First-principles data

- PtAg₂Cu₄ (#139): EAM (force field) (remark: doubtful: it relaxed to a cell whose proportions differ from the given one's by over 8%; without LO-TO splitting) top optical phonon 245 cm⁻¹
- orthorhombic diantimony triselenide: rVV10 (remark: without LO-TO splitting) top optical phonon 206 cm⁻¹ [measured: highest zone-centre phonon = 213.3 cm⁻¹ (orthorhombic Pbnm, single crystal, Raman spectroscopy)]
- CuGeP₂ (#122): LDA (remark: without LO-TO splitting) top optical phonon 367 cm⁻¹
- A15 vanadium-gallium (#223), +3% (001) biaxial strain: r²SCAN (remark: without LO-TO splitting) top optical phonon 268 cm⁻¹
- MnRe₃Ga₄Si₄ (#107), under uniaxial strain of +3% in the [110] direction: GAM (remark: without LO-TO splitting) top optical phonon 492 cm⁻¹
- Rb3NaAuICl2 (Pm): PET-OMAD-S (machine-learned potential) (remark: without LO-TO splitting) top optical phonon 147 cm⁻¹
- In₄Sb₃Bi (#38): SOGGA (remark: without LO-TO splitting) top optical phonon 172 cm⁻¹
- ordered K₀.₂₅Rb₀.₇₅ClF (#38), under +3.6% shear between [001] and [100]: r²SCAN (remark: without LO-TO splitting) top optical phonon 428 cm⁻¹
- columbium (#70), +1.5% (010) biaxial strain, out-of-plane dimension fixed: PET-OMAD-S (machine-learned potential) (remark: without LO-TO splitting) top optical phonon 195 cm⁻¹
- InSiS3 (P-31m): PET-OMat-S+D3(BJ) (machine-learned potential) (remark: without LO-TO splitting) top optical phonon 609 cm⁻¹
- InAl₂NP₂ (#44): PET-MAD-S 1.6 (machine-learned potential) (remark: without LO-TO splitting) top optical phonon 700 cm⁻¹
- Ta₃W₂Ti (#156): PET-MAD-S 1.6 (machine-learned potential) (remark: without LO-TO splitting) top optical phonon 222 cm⁻¹
- WMo₂S₂Se₄ (#8), uniaxially strained by +2.4% along [010], zero transverse strain: r2SCAN+D3(BJ) (remark: without LO-TO splitting) top optical phonon 406 cm⁻¹
- SrMgSi (#131): LDA (remark: without LO-TO splitting) top optical phonon 270 cm⁻¹
- thallium phosphide (#87), 1 GPa: GGA-PBEsol (remark: without LO-TO splitting) top optical phonon 415 cm⁻¹
- La₆InAgZn₄ (#139), lattice fixed to that of Y₆InAgZn₄: MACE-MPA-0 (machine-learned potential) (remark: without LO-TO splitting) top optical phonon 152 cm⁻¹
- VTiSi₂C₄ (#156), lattice fixed to that of WTiSi₂C₄: r²SCAN (remark: without LO-TO splitting) top optical phonon 803 cm⁻¹
- Cs₂TiSe₃ (#63): PET-MAD-S 1.6 (machine-learned potential) (remark: without LO-TO splitting) top optical phonon 349 cm⁻¹
- CdPbN₂ (#122): PET-MAD-S 1.6 (machine-learned potential) (remark: without LO-TO splitting) top optical phonon 512 cm⁻¹
- H₃SBr (#160), uniaxially strained by +3% along [11̄00], zero transverse strain: PET-OMat-S+D3(BJ) (machine-learned potential) (remark: without LO-TO splitting) top optical phonon 2115 cm⁻¹
- ordered Mg₀.₅Cd₀.₅PbP₂ (#82): PET-MAD-S 1.6 (machine-learned potential) (remark: without LO-TO splitting) top optical phonon 347 cm⁻¹
- Sc₂SbAsO₆ (#160), -0.8% (101̄0) biaxial strain: PET-OMat-S+D3(BJ) (machine-learned potential) (remark: without LO-TO splitting) top optical phonon 746 cm⁻¹
- RuRhPtAl₃ (#38), -1.5% (001) biaxial strain: PET-OMAD-S (machine-learned potential) (remark: without LO-TO splitting) top optical phonon 359 cm⁻¹
- stannous sulfide (#109): BLYP (remark: without LO-TO splitting) top optical phonon 183 cm⁻¹